compound & space group & case & functional & remark & highest zone-center phonon frequency [cm⁻¹] & measured \\
\hline
Co2Ni3Si10 & I4/mmm, No. 139 & - & GFN1-xTB (tight binding) & without LO-TO splitting & 352 & - \\
TiGe & P6_3/mmc, No. 194 & - & PET-OMat-S (machine-learned potential) & without LO-TO splitting & 314 & - \\
In2GaYN4 & Cm & - & PET-OMat-S (machine-learned potential) & without LO-TO splitting & 604 & - \\
ordered In0.5Al0.5Sb & P-4m2, No. 115 & uniaxial strain ε = -0.5% along [100] & PBE+D3(BJ) & without LO-TO splitting & 314 & - \\
ordered In0.25Ga0.75Sb & Pmm2, No. 25 & - & PET-OMAD-S (machine-learned potential) & without LO-TO splitting & 212 & - \\
In4NP2Sb & P-4m2, No. 115 & - & PET-OMat-S (machine-learned potential) & without LO-TO splitting & 364 & - \\
hexagonal WSi2 & P6_222, No. 180 & (0001) biaxial strain, ε = -3.6% & PET-OMat-S (machine-learned potential) & without LO-TO splitting & 449 & WSi2 (I4/mmm): highest zone-centre phonon 450 cm⁻¹ (film, Raman scattering) \\
CsKClI & R3m, No. 160 & shear strain of +1.12% between the [1-100] and [0001] directions & PBE & without LO-TO splitting & 111 & - \\
CoAg & P-6m2, No. 187 & - & EAM (force field) & without LO-TO splitting & 237 & - \\
RhCu3 & Cmmm, No. 65 & (001) biaxial strain, ε = -1.5% & PBE & without LO-TO splitting & 258 & - \\
Sn4SiGe3N8 & P1, No. 1 & - & MACE-MPA-0 (machine-learned potential) & without LO-TO splitting & 677 & - \\
cubic perovskite SrHfO3 & - & uniaxial strain ε = +0.8% along [110] & PBE & without LO-TO splitting & 568 & - \\
Sc6InN7 & Immm, No. 71 & - & PET-MAD-S 1.6 (machine-learned potential) & without LO-TO splitting & 653 & - \\
CdHgSTe & R3m, No. 160 & at 1.5 gigapascals & r2SCAN & without LO-TO splitting & 265 & - \\
bütschliite K2CaC2O6 & - & - & PBEsol & without LO-TO splitting & 1419 & highest zone-centre phonon 1401 cm⁻¹ (Raman spectroscopy) \\
zinc-blende GaAs & F-43m, No. 216 & (001) biaxial strain, ε = -1% & GFN1-xTB (tight binding) & without LO-TO splitting & 217 & unstrained GaAs (F-43m): highest zone-centre phonon 268.2 cm⁻¹ (far-infrared ellipsometry) \\
β-PbF2 & - & - & PBE & without LO-TO splitting & 237 & highest zone-centre phonon 257 cm⁻¹ (300 K, Raman scattering) \\
InAl2P2N & P3m1, No. 156 & - & PET-MAD-S 1.6 (machine-learned potential) & without LO-TO splitting & 553 & - \\
NiAs-type MnSb & P6_3/mmc, No. 194 & - & PBEsol & without LO-TO splitting & 235 & - \\
CaF2-type PtGa2 & - & (001) biaxial strain, ε = +0.8% & r2SCAN & without LO-TO splitting & 173 & - \\
Ti2CuNiAl8 & P4/mmm, No. 123 & - & EAM (force field) & without LO-TO splitting & 333 & - \\
Ga7N6As & R3m, No. 160 & - & GFN1-xTB (tight binding) & without LO-TO splitting & 480 & - \\
HfSi5N8 & R-3m & - & GFN1-xTB (tight binding) & without LO-TO splitting & 759 & - \\
HoIr2Sn2 & I4/mmm & - & MACE-MPA-0 (machine-learned potential) & without LO-TO splitting & 239 & - \\